Simulation summary

According to r²SCAN, Li substituting for Mg in Sr₂MgIr₄Ge₃ (space group #115) (1 in 4) has a mean density of states in a window of roughly ±0.4 eV centred on EF of 0.347 states/eV per atom.

At the optB86b-vdW level, Hf₄Ru₇Si₆ (space group #229) shows a mean density of states in a window of roughly ±0.4 eV centred on EF of 0.640 states/eV per atom.

According to LDA (VWN), LaPd₂Rh₂Hg (space group #44) has a mean density of states in a window of roughly ±0.4 eV centred on EF of 1.018 states/eV per atom.

According to r²SCAN, VPt4 (space group C2/m) has a mean density of states in a window of roughly ±0.4 eV centred on EF of 1.086 states/eV per atom.

In the lab, MnO2 (rutile, P42/mnm) shows an ordered moment of 2.34 μB (for Mn, neutron scattering). At the TM level, MnO2 (space group Pnnm) shows a mean density of states in a window of roughly ±0.4 eV centred on EF of 0.124 states/eV per atom and a largest local spin magnetic moment μ_spin of 2.534 μ_B.

At the r²SCAN level, a neutral La-on-Y antisite in LaY2Cu2Al7 (space group C2/m) (36-atom cell) shows a mean density of states in a window of roughly ±0.4 eV centred on EF of 0.383 states/eV per atom.

According to HSE12, 211 MAX phase Ta₂AlC has a mean density of states in a window of roughly ±0.4 eV centred on EF of 0.235 states/eV per atom.

At the r²SCAN level, Y₃Pd₃Si₂Ge (space group #189) shows a mean density of states in a window of roughly ±0.4 eV centred on EF of 0.495 states/eV per atom.